Compound	Symmetry	Case	observed	Theory	Remark	Result
HfNb2	P-3m1	Mn_Hf defect, 8.33% Mn	-	PBEsol	-	density of electronic states g(E) within roughly 0.4 eV on either side of the Fermi level 1.374 states/eV per atom
Mo4SSeTe6	P3m1	neutral S-on-Mo antisite (site 4 of 4), 36-atom cell, from the pure elements	-	SevenNet-l3i5 (machine-learned potential)	doubtful: it includes the strain energy of another functional's geometry	E_f 3.26 eV
Ge5C(1 0 0) slab	Imm2	3.8 Å film	-	PET-OMat-S (machine-learned potential)	-	E_surf 0.67 J/m2
SrZrBi2	R-3m	(11-20) surface, 8.6 Å film	-	PBEsol	-	ionization potential (IP) 3.72 eV
TaWSSe3	P3m1	neutral S vacancy, 24-atom cell, from the pure elements	-	optB88-vdW	doubtful: it includes the strain energy of another functional's geometry	E_f 3.46 eV
FeB-type TiSi(1 0 0) slab	Pnma	16.3 Å film	-	PBE	-	average nearest-neighbor distance ⟨d_NN⟩ 2.475 Å; vertical distance between the film's topmost and bottommost nuclei 14.72 Å; minimum interatomic distance 2.385 Å
monoclinic ZrO2	P21/c	neutral V_Zr defect, 24-atom cell	-	PBEsol	-	total spin moment per cell 4 μB; largest local magnetic moment (spin contribution) 0.709 μB
CaAg	Cmcm	neutral Ca_i defect, 24-atom cell	-	r2SCAN+D3(BJ)	-	density of electronic states g(E) within roughly 0.4 eV on either side of the Fermi level 0.545 states/eV per atom
TiMo(0 1 0) slab	Cmmm	11.6 Å film	-	PBEsol	-	E_surf 2.41 J/m2
NaYS2(11-20) slab	R-3m	4.0 Å film	NaYS2 (R-3m): band gap 4.01 eV (doped, band edge in photoluminescence excitation)	PBE0@PBE	-	theoretical bandgap energy 4.89 eV
Na3SbS4	I-43m	-	Na3SbS4 (P-421c): volume 23.39 Å³/atom (diffraction)	PBE+D4	-	cell volume per atom 22.9 A^3/atom
AuPS4	I-4	(100) surface, 13.1 Å film	-	HSEsol	-	theoretical bandgap energy 1.20 eV
CoPt2Ni3(1 0 0) slab	C2/m	19.2 Å film	-	PBE	-	E_surf 1.34 J/m2
YScInN3	P3m1	neutral Y vacancy, 24-atom cell	-	LDA	-	mean outward NN displacement Δr around the defect 0.136 Å; greatest distance moved by any host atom 0.164 Å
GeSi2	Cm	neutral Li_i defect, 36-atom cell, Ge-rich	-	r2SCAN	doubtful: it includes the strain energy of another functional's geometry	E_f 0.32 eV
YScTaNbO8	P2	-	-	PBEsol	-	orientationally averaged effective hole mass (harmonic average) 1.984 m_e; YScTa2O8–YScNb2O8 mixing energy (P2 endmembers as reference) 1.306 meV/atom
beta-brass (CuZn)	-	Li_Zn defect, 25% Li	-	r2SCAN	-	density of electronic states g(E) within roughly 0.4 eV on either side of the Fermi level 0.256 states/eV per atom
Al2Cu	Immm	Sn substituting for Al, 1 in 18	-	PBEsol	-	unit-cell parameter a 2.862 Å; b 3.791 Å; c lattice constant 8.111 Å; average distance from the impurity site to the 12 nearest atoms 2.824 Å; volumetric strain based on volume per atom 2.625 %
MoAl12	Im-3	-	-	rev-vdW-DF2	-	theoretical bandgap energy 0.00 eV
Hf2ZrMoPb2	C2/m	neutral V_Zr defect, 36-atom cell	-	PBEsol	-	mean outward NN displacement Δr around the defect -0.081 Å; greatest distance moved by any host atom 0.314 Å
Sn3SiS8	C2	-	-	PBEsol	doubtful	orientationally averaged effective hole mass (harmonic average) 0.915 m_e
Cu3Al	Pmmn	(100) surface, 6.4 Å film	-	r2SCAN	doubtful: it includes the strain energy of another functional's geometry	E_surf 1.53 J/m2
HfTaSSe3	Cm	Sb_S defect, 25% Sb	-	PBE+D3(BJ)	-	unit-cell parameter a 13.62 Å; b 3.548 Å; c lattice constant 6.128 Å; average distance from the impurity site to the 3 nearest atoms 2.858 Å; volumetric strain based on volume per atom 1.164 %
ScInSi2O7	C2	neutral Sc_i defect, 33-atom cell	-	PBEsol	-	total spin moment per cell 1 μB; largest local magnetic moment (spin contribution) 0.415 μB